Simulation summary

[rev-vdW-DF2] CoI2 (cobalt(II) iodide) [P-3m1, trigonal], under 2 GPa: a = 3.818 Å, unit cell dimension c = 5.956 Å, mass density = 6.908 g cm⁻³, mean nearest-neighbour (NN) spacing = 2.631 Å, minimum first-shell distance around Co = 2.631 Å, maximum distance from Co to its first-shell neighbors = 2.631 Å; vs experimental value: CoI2 (P-3m1) at ambient pressure: a = 3.96 Å; CoI2 (α, P-3m1) at ambient pressure: density = 5.584 g/cm³
[PBE+U] silver thallium vanadium oxide (AgTlV2O6) [C2/c, monoclinic]: a = 11.06 Å, lattice parameter b = 10.48 Å, unit cell dimension c = 5.986 Å, lattice parameter β (conventional cell) = 105.6 degrees; vs experimental value: a = 10.736, b = 10.227, c = 5.83 Å (diffraction, on the paper's own axes)
[LDA] Pb2InNbO6 (lead indium niobate) [P4/mmm, tetragonal]: a = 4.052 Å, unit cell dimension c = 8.164 Å, mass density = 8.897 g cm⁻³, mean nearest-neighbour (NN) spacing = 2.135 Å
[r²SCAN] AuIn [P4/mmm]: a = 3.768 Å, unit cell dimension c = 2.898 Å, mass density = 12.59 g cm⁻³, mean nearest-neighbour (NN) spacing = 2.898 Å
[PBE] terbium chromium arsenide (TbCr2As2) [Pmmn, orthorhombic]: a = 4.173 Å, lattice parameter b = 4.513 Å, unit cell dimension c = 9.923 Å
[PBEsol] ordered Cd0.25Zn0.75O [P3m1, trigonal], uniaxial [0001] strain of +4.5%: a = 3.238 Å, unit cell dimension c = 11.36 Å, mass density = 5.998 g cm⁻³, mean nearest-neighbour (NN) spacing = 1.999 Å, minimum first-shell distance around O = 1.956 Å, maximum distance from O to its first-shell neighbors = 2.219 Å
[PBE] lead zirconium hafnium oxide (Pb2ZrHfO6) [P4mm, tetragonal], (001) in-plane biaxial strain of +1%: a = 4.197 Å, unit cell dimension c = 8.452 Å, mass density = 8.702 g cm⁻³, mean nearest-neighbour (NN) spacing = 2.163 Å, minimum first-shell distance around O = 1.983 Å, maximum distance from O to its first-shell neighbors = 2.211 Å
[PBE+U] lithium niobium nickel oxide (Li4NbNi3O8) [R-3m, rhombohedral]: a = 5.956 Å, unit cell dimension c = 14.64 Å
[PBEsol] CSi7 [Cm, monoclinic], (001) in-plane biaxial strain of +0.75%: a = 12.23 Å, lattice parameter b = 3.655 Å, unit cell dimension c = 6.314 Å, mass density = 2.497 g cm⁻³, mean nearest-neighbour (NN) spacing = 2.135 Å, minimum first-shell distance around C = 1.917 Å
[PBEsol] GeSi3C3Sn [Cm, monoclinic], uniaxial [100] strain of +3%: a = 6.991 Å, lattice parameter b = 6.881 Å, unit cell dimension c = 5.763 Å, mass density = 4.598 g cm⁻³, mean nearest-neighbour (NN) spacing = 2.003 Å, minimum first-shell distance around Si = 1.915 Å
[LDA] Pb3SiS8 [R-3m, rhombohedral], (0001) in-plane biaxial strain of +0.8%: a = 7.652 Å, unit cell dimension c = 16.68 Å, mass density = 5.337 g cm⁻³, mean nearest-neighbour (NN) spacing = 2.457 Å, minimum first-shell distance around Pb = 2.672 Å, maximum distance from Pb to its first-shell neighbors = 2.679 Å
[PBEsol] GaAl5P6 [Pm]: a = 6.692 Å, lattice parameter b = 3.868 Å, unit cell dimension c = 9.466 Å, mass density = 2.647 g cm⁻³, mean nearest-neighbour (NN) spacing = 2.365 Å, lattice parameter β (conventional cell) = 90.04 degrees